In the lab, Cs3Zr2I9 (P63/mmc) shows a volume of 42.10 Å³/atom (diffraction).
Task: estimate the r²SCAN+rVV10 result for Cs$_{3}$Zr$_{2}$I$_{9}$ (P6$_{3}$/mmc).
Answer: atomic volume 43 A^3/atom

Q: What does r²SCAN give for Na2Be2O3 (I213)?
A: The calculated bandgap is 3.7 eV.